DFT-PBE run on Mg2Sn2As3 (R3m), (11-20) surface, 10.1 Å film finished: work function = 4.18 eV
DFT-PBEsol run on (010) ordered TaAs₁.₅P₀.₅ surface (Cm, no. 8), slab thickness = 8.3 Å finished: work function = 4.65 eV
DFT-PBE run on (110) Ga₂NbSc surface (P4/mmm, no. 123), slab thickness = 6.1 Å finished: work function = 3.84 eV
DFT-PBEsol run on (001) CdO surface (Fm3̄m, no. 225), slab thickness = 9.4 Å (remark: doubtful) finished: work function = 4.96 eV
DFT-PBEsol run on (001) TiHf₂C₃ surface (Immm, no. 71), slab thickness = 14.3 Å finished: work function = 3.54 eV
WC run on (100) ordered Ta₀.₅Nb₀.₅N surface (Imm2, no. 44), slab thickness = 5.9 Å finished: work function = 3.86 eV
DFT (LDA) run on CoFe, (100) film, about 8 Å thick, with Ru for the outermost Fe finished: work function = 4.49 eV
optB88-vdW run on WP2 (C2/m), (100) surface, 3.7 Å film finished: work function = 4.95 eV
DFT-PBEsol run on (110) Ag surface, slab thickness = 5.7 Å finished: work function = 4.27 eV [measured: work function 4.1 eV ((110) face, recommended value from a review of measurements)]
r2SCAN+rVV10 run on (100) NiPdSi₂ surface (Pmn2₁, no. 31), slab thickness = 8.5 Å finished: work function = 4.85 eV
DFT-PBEsol run on (100) Cu₂NiCo₃ surface (C2/m, no. 12), slab thickness = 8.3 Å finished: work function = 5.09 eV
DFT-PBEsol run on Ti3CN2 (Immm), (010) surface, 8.5 Å film finished: work function = 3.23 eV
rev-vdW-DF2 run on (110) WTiGe₂Si₂ surface (F222, no. 22), slab thickness = 4.1 Å finished: work function = 4.29 eV
DFT-PBEsol run on (010) Ga₃AsBi₂ surface (Imm2, no. 44), slab thickness = 19.4 Å finished: work function = 4.21 eV
DFT-PBEsol run on Th2Al (I4/mcm), (101) surface, 11.2 Å film finished: work function = 3.31 eV
DFT-PBEsol run on ZrTe₂, two-dimensional crystal finished: work function = 4.98 eV
DFT-PBEsol run on TiRuO4 (Cmmm), (100) surface, 9.7 Å film finished: work function = 5.80 eV
DFT-PBE run on (110) L10 FeNi surface, slab thickness = 3.6 Å finished: work function = 4.58 eV
PBE+D3(BJ) run on Cd₂AsBr (R3m, no. 160), two-dimensional crystal, 3L (remark: doubtful) finished: work function = 4.64 eV
DFT-PBEsol run on (0001) D019 InTi₃ surface (P6₃/mmc, no. 194), slab thickness = 4.7 Å finished: work function = 4.34 eV
DFT-r2SCAN run on (001) B20 RhGe surface, slab thickness = 9.7 Å finished: work function = 4.54 eV
DFT-PBE run on (101̄0) PtNa₂ surface (P6₃/mmc, no. 194), slab thickness = 8.5 Å finished: work function = 2.21 eV
MS2 run on RuHf, (110) slab, approximately 9 Å thick finished: work function = 4.49 eV
DFT-PBE run on orthorhombic OsB2 (Pmmn), (100) surface, 4.3 Å film finished: work function = 5.04 eV